HSE06 predicts that the Nb-Co compound Nb₁₅Co in Cmmm (-1.6% uniaxial strain along [010]) has a DOS near EF (about ±0.4 eV) of 0.972 states/eV per atom.
OFR2 predicts that La2Cu2O5 in Pbam has a DOS near EF (about ±0.4 eV) of 0.246 states/eV per atom.
PBEsol gives the Np-Ni-Sn compound NpNi₂Sn₂ in I4/mmm a DOS near EF (about ±0.4 eV) of 2.017 states/eV per atom and a maximum site-projected spin moment of 3.813 μ_B.
r2SCAN predicts that VAu4 in C2/m (+3% biaxial strain in the (100) plane, other dimensions held) has a DOS near EF (about ±0.4 eV) of 0.448 states/eV per atom, a maximum site-projected spin moment of 2.541 μ_B, a total energy per atom referenced to zero strain of 26.72 meV atom⁻¹ and a mean in-plane normal stress in the tension-positive convention of 7.626 GPa. Experimentally, unstrained VAu4 (I4/m) has an ordered moment of 1 μB (for V, pulsed-field magnetization).
r2SCAN gives tantalum tungsten molybdenum nitride (TaW₄MoN₆) in P-6m2 (+3% biaxial strain in the (11-20) plane, other dimensions held) a DOS near EF (about ±0.4 eV) of 0.505 states/eV per atom, a total energy per atom referenced to zero strain of 36.64 meV atom⁻¹ and a mean in-plane normal stress in the tension-positive convention of 17.34 GPa.
vdW-DF gives Cu3CdO4 in R-3m a DOS near EF (about ±0.4 eV) of 0.687 states/eV per atom.
PBEsol predicts that hafnium tungsten nitride (HfWN₂) in P-6 has a DOS near EF (about ±0.4 eV) of 0.162 states/eV per atom.
HLE17 predicts that the Zr-Mn-Pt compound ZrMnPt₂ in I-4m2 (spins up-up-down) has a DOS near EF (about ±0.4 eV) of 0.609 states/eV per atom, a spin polarization near the Fermi level of -14.07 % and a maximum site-projected spin moment of 4.049 μ_B.